Simulation summary

Task: estimate the GLLB-SC result for I2Sr2Te [R-3m].
Answer: directionally averaged hole effective mass (harmonic mean) 0.727 m0

Task: estimate the BEEF-vdW result for Hf2Mo [P-3m1].
Answer: formation energy 0.03 eV atom⁻¹

Q: What does r2SCAN give for BIrNi2Zn [P4/mmm]?
A: The density of states within about 0.2 eV of the Fermi energy is 0.209 states/eV per atom.

Q: What does PBEsol give for AgTe2Y [R3m] (remark: without LO-TO splitting)?
A: The ω_max(Γ) is 215 cm⁻¹.

Q: What does LAK give for Ag3Te4V [P-43m]?
A: The formation energy is -0.21 eV atom⁻¹.

Q: What does HSEsol give for AlMn4Tl [Cmmm] (remark: without LO-TO splitting)?
A: The ω_max(Γ) is 390 cm⁻¹.

Task: estimate the LDA result for GaNb [Cmcm].
Answer: cell volume per atom 15.8 Å³/atom

Q: What does HSE06 give for ordered Cd0.2Mg0.4Zn0.4Se [R3m]?
A: The calculated minimum direct band gap is 2.252 eV and the directionally averaged hole effective mass (harmonic mean) is 0.467 m0.

Q: What does PBEsol give for Sc5Ga3N8 [Pmmm]?
A: The cell volume per atom is 10.6 Å³/atom.

Task: estimate the r2SCAN result for ScPtRhZn [I-4m2].
Answer: minimum optical phonon frequency ω_min at the Γ point (imaginary modes negative) 138.8 cm⁻¹

Q: What does HSE06 give for As2Ga2In5P5 [R3m] (-1.5% biaxial strain in the (0001) plane) (remark: without LO-TO splitting)?
A: The ω_max(Γ) is 377 cm⁻¹.

Q: What does MACE-MPA-0 (machine-learned potential) give for Pd3Cu [Pm-3m]?
A: The speed of sound (longitudinal, polycrystalline) is 4.583 km/s, the vt (polycrystal) is 2.249 km/s and the ΘD (elastic) is 307.4 K.

Task: estimate the LDA result for CdGeNa2S4 [I-42m] (remark: doubtful: it includes the strain energy of another functional's geometry).
Answer: formation energy -0.84 eV atom⁻¹

Q: What does Stillinger-Weber (force field) give for Cd7HgSe8 [P3m1] (remark: without LO-TO splitting)?
A: The ω_max(Γ) is 259 cm⁻¹.

Task: estimate the B3LYP result for BiNbO4 [Cmc21].
Answer: cell volume per atom 14.6 Å³/atom
Experiment gives BiNbO4 (P-1) a volume of 13.55 Å³/atom (diffraction).

Task: estimate the HSE06 result for ZrPd5Ga [P4/mmm].
Answer: density of states within about 0.2 eV of the Fermi energy 0.140 states/eV per atom

Q: What does PBEsol give for ordered LiNbSe1.5S0.5 [P3m1] (-3% uniaxial strain along [11-20]) (remark: without LO-TO splitting)?
A: The ω_max(Γ) is 423 cm⁻¹.

Task: estimate the r2SCAN result for Cu3GeN [Pm-3m].
Answer: formation energy 0.43 eV atom⁻¹

Task: estimate the r2SCAN+rVV10 result for Cd3Hg3S4Se2 [Cm].
Answer: formation energy -0.51 eV atom⁻¹

Q: What does LDA give for Al2PdPtZr2 [P-6m2] (remark: doubtful: it includes the strain energy of another functional's geometry)?
A: The formation energy is -0.88 eV atom⁻¹.

Q: What does LDA give for YPd2Cd [P63/mmc] (at 9 GPa)?
A: The density of states within about 0.2 eV of the Fermi energy is 0.471 states/eV per atom.

Q: What does SCAN give for WTiSi [Pmmn]?
A: The formation energy is -0.47 eV atom⁻¹.

Q: What does HSE06 give for K2BaO2 [P-3m1]?
A: The formation energy is -1.60 eV atom⁻¹.

Q: What does SCAN give for B2 MnPd (+2.4% biaxial strain in the (001) plane, other dimensions held) (remark: not the ground state)?
A: The density of states within about 0.2 eV of the Fermi energy is 0.482 states/eV per atom, the spin polarization near EF is -41.28 % and the maximum local spin moment is 4.192 μ_B.
Experimentally, unstrained MnPd (CuAuI type, P4/mmm) has an ordered moment of 4.4 μB (for Mn, 298 K, neutron diffraction).

Task: estimate the HSE06 result for LaZrB4 [P6/mmm] (remark: doubtful: it includes the strain energy of another functional's geometry).
Answer: formation energy -0.70 eV atom⁻¹

Task: estimate the HSE06 result for ordered Sc0.5Al0.5N [Cm] (on the lattice of ScGaN2).
Answer: ⟨dNN⟩ 1.963 Å and average distance from the Al site to its 4 nearest neighbors 1.962 Å

Q: What does HSE06 give for KLiMgSe2 [I-4m2]?
A: The calculated minimum direct band gap is 3.626 eV.

Q: What does LDA give for ordered In0.8Ga0.2As [Imm2]?
A: The formation energy is -0.22 eV atom⁻¹.

Task: estimate the PBEsol+SOC result for SnGeN2 [P63/mmc].
Answer: density of states within about 0.2 eV of the Fermi energy 0.087 states/eV per atom

Task: estimate the HLE17 result for AuMgP [P4/nmm].
Answer: calculated band gap 0.00 eV

Q: What does r2SCAN give for K2NiF4-type Ca2SiO4 [I4/mmm] (+3% biaxial strain in the (100) plane)?
A: The cell volume per atom is 11.1 Å³/atom.
Experiment gives unstrained Ca2SiO4 (P21/c) a volume of 14.02 Å³/atom (298 K, diffraction).

Task: estimate the LDA result for PdSn [P63/mmc].
Answer: density of states within about 0.2 eV of the Fermi energy 0.449 states/eV per atom and mean magnitude of the group velocity on the Fermi surface 8.319 10⁵ m/s